Measurements on Ag (Fm-3m) find a shear modulus of 30 GPa (fcc), a Young's modulus of 79 GPa (polycrystal, 291 K, worked, static or longitudinal vibrations), a C11 of 124 GPa (single crystal, 300 K), a C12 of 93.7 GPa (single crystal, 300 K, adiabatic) and a C44 of 43.7 GPa (single crystal). PET-OMAD-S (machine-learned potential) gives fcc Ag a Voigt–Reuss–Hill shear modulus of 40.63 GPa, a modulus of elasticity (Hill average) of 108.8 GPa, an elastic stiffness c11 of 148.2 GPa, an elastic stiffness c12 of 94.64 GPa, an elastic stiffness c44 of 53.73 GPa and a frequency of the highest optical mode at Γ in the computed cell of 174.1 cm-1. In the lab, GeO2 (P42/mnm) shows a shear modulus of 150.8 GPa (rutile structure, 298 K, isotropic average), a Young's modulus of 378 GPa (tetragonal, isotropic average), a C11 of 337.2 GPa (rutile structure, 298 K), a C12 of 188.2 GPa (rutile structure, 298 K) and a C13 of 187.4 GPa (single crystal, ultrasonics). DFT (PBEsol) predicts that rutile GeO2 (P42/mnm) has a Voigt–Reuss–Hill shear modulus of 131.1 GPa, a modulus of elasticity (Hill average) of 330.3 GPa, an elastic stiffness c11 of 289.5 GPa, an elastic stiffness c12 of 172.1 GPa and an elastic stiffness c13 of 167.5 GPa. DFT (PBEsol) gives In3PAsSb (Imm2, #44) a Voigt–Reuss–Hill shear modulus of 24.89 GPa, a modulus of elasticity (Hill average) of 64.66 GPa, an isotropic Poisson ratio (VRH) of 0.299, an empirically predicted hardness H_V of 3.758 GPa, a longitudinal sound velocity v_l (polycrystalline) of 4.005 km s⁻¹ and an aggregate shear-wave velocity V_S of 2.144 km s⁻¹. Experiment gives CdS (P63mc) a Young's modulus of 45 GPa and a Poisson's ratio of 0.364 (isotropic average of measured elastic constants). Experiment gives CdS (hexagonal, P63mc) a shear modulus of 15 GPa (293 K, polycrystal average from single-crystal data). Experiment gives CdS (wurtzite, P63mc) a longitudinal speed of sound of 4.24 km/s. DFT (PBE) gives zinc-blende CdS (F-43m, #216) a Voigt–Reuss–Hill shear modulus of 17.51 GPa, a modulus of elasticity (Hill average) of 47.40 GPa, a total energy per atom referenced to the wurtzite (B4) structure of 1.10 meV/atom, an isotropic Poisson ratio (VRH) of 0.354 and a longitudinal sound velocity v_l (polycrystalline) of 4.096 km s⁻¹. PET-OMat-S (machine-learned potential) gives Al2AsSb (P-4m2) a Voigt–Reuss–Hill shear modulus of 32.92 GPa, a modulus of elasticity (Hill average) of 82.94 GPa, an elastic stiffness c11 of 107.8 GPa, an elastic stiffness c12 of 22.32 GPa, an elastic stiffness c13 of 42.36 GPa and an elastic stiffness c33 of 88.02 GPa. EAM (force field) gives intermetallic TiAgAl2 (P-6m2, #187) (remark: doubtful: it relaxed to a cell whose proportions differ from the given one's by over 8%) a Voigt–Reuss–Hill shear modulus of 25.18 GPa, a modulus of elasticity (Hill average) of 68.92 GPa, an elastic stiffness c11 of 130.4 GPa, an elastic stiffness c12 of 74.31 GPa, an elastic stiffness c13 of 54.96 GPa and an elastic stiffness c33 of 156.4 GPa. When BiAgCs2Br6 (Fm-3m) is measured, the Young's modulus is 22.6 GPa, the C11 is 44.5 GPa (by inelastic x-ray scattering, on a single crystal), the C12 is 17.6 GPa (by inelastic x-ray scattering, on a single crystal) and the C44 is 8.56 GPa (single crystal, inelastic X-ray scattering). r2SCAN meta-GGA gives cubic BiAgCs2Br6 a Voigt–Reuss–Hill shear modulus of 9.63 GPa, a modulus of elasticity (Hill average) of 25.59 GPa, an elastic stiffness c11 of 41.76 GPa, an elastic stiffness c12 of 16.53 GPa and an elastic stiffness c44 of 8.02 GPa. DFT (PBEsol) predicts that B2NP (P3m1, #156) has a Voigt–Reuss–Hill shear modulus of 193.2 GPa, a modulus of elasticity (Hill average) of 449.7 GPa, an elastic stiffness c11 of 467.4 GPa, an elastic stiffness c12 of 90.23 GPa, an elastic stiffness c13 of 60.65 GPa and an elastic stiffness c33 of 665.1 GPa. PET-OMAD-S (machine-learned potential) gives YMg2B6 (yttrium magnesium boride) (R-3m, #166) a Voigt–Reuss–Hill shear modulus of 125.9 GPa, a modulus of elasticity (Hill average) of 297.1 GPa, a frequency of the highest optical mode at Γ in the computed cell of 739.4 cm-1, an alloy formation enthalpy from the P6/mmm parent compounds YB2 and MgB2 of 37.02 meV/atom, an isotropic Poisson ratio (VRH) of 0.180 and a longitudinal sound velocity v_l (polycrystalline) of 9.481 km s⁻¹. As measured, SrF2 (Fm-3m) has a shear modulus of 34.5 GPa, a Young's modulus of 89 GPa, a C11 of 124 GPa, a C12 of 45 GPa (single crystal), a C44 of 31.8 GPa (single crystal) and a Poisson's ratio of 0.29 (cubic, polycrystal, 293 K). PET-OMAD-S (machine-learned potential) predicts that cubic SrF2 has a Voigt–Reuss–Hill shear modulus of 35.47 GPa, a modulus of elasticity (Hill average) of 91.76 GPa, an elastic stiffness c11 of 127.7 GPa, an elastic stiffness c12 of 47.17 GPa, an elastic stiffness c44 of 32.60 GPa and an isotropic Poisson ratio (VRH) of 0.293. DFT-LDA gives rock-salt BaSe (Fm-3m, #225) a Voigt–Reuss–Hill shear modulus of 24.18 GPa, a modulus of elasticity (Hill average) of 61.36 GPa, an elastic stiffness c11 of 104.4 GPa, an elastic stiffness c12 of 14.23 GPa, an elastic stiffness c44 of 15.50 GPa and a frequency of the highest optical mode at Γ in the computed cell of 123.7 cm-1. In the lab, SiC (α, P63mc) at ambient pressure shows a shear modulus of 165 GPa and a Young's modulus of 414 GPa (ceramic). DFT (PBEsol) gives 2H-SiC (P63mc) (at 4 GPa) a Voigt–Reuss–Hill shear modulus of 187.4 GPa, a modulus of elasticity (Hill average) of 445.4 GPa, an elastic stiffness c11 of 524.8 GPa, an elastic stiffness c12 of 125.5 GPa and an elastic stiffness c13 of 68.74 GPa. DFT-LDA predicts that B2 IrAl (Pm-3m) has a Voigt–Reuss–Hill shear modulus of 102.2 GPa, a modulus of elasticity (Hill average) of 271.2 GPa, an elastic stiffness c11 of 344.9 GPa, an elastic stiffness c12 of 218.2 GPa, an elastic stiffness c44 of 140.9 GPa and an isotropic Poisson ratio (VRH) of 0.327. DFT (PBEsol) gives GaBSb2 (P-4m2, #115) a Voigt–Reuss–Hill shear modulus of 43.55 GPa, a modulus of elasticity (Hill average) of 108.7 GPa, an elastic stiffness c11 of 131.4 GPa, an elastic stiffness c12 of 29.57 GPa, an elastic stiffness c13 of 49.77 GPa and an elastic stiffness c33 of 125.4 GPa. PET-OMAD-S (machine-learned potential) predicts that intermetallic Ru3Ag (P4/mmm, #123) has a Voigt–Reuss–Hill shear modulus of 117.2 GPa, a modulus of elasticity (Hill average) of 301.8 GPa, an elastic stiffness c11 of 430.9 GPa, an elastic stiffness c12 of 138.0 GPa, an elastic stiffness c13 of 168.5 GPa and an elastic stiffness c33 of 329.1 GPa. DFT-LDA gives CdZnSSe (P3m1) (on the lattice of HgZnSSe) a Voigt–Reuss–Hill shear modulus of 23.60 GPa, a modulus of elasticity (Hill average) of 62.80 GPa, an elastic stiffness c11 of 89.35 GPa, an elastic stiffness c12 of 45.48 GPa and an elastic stiffness c13 of 41.18 GPa.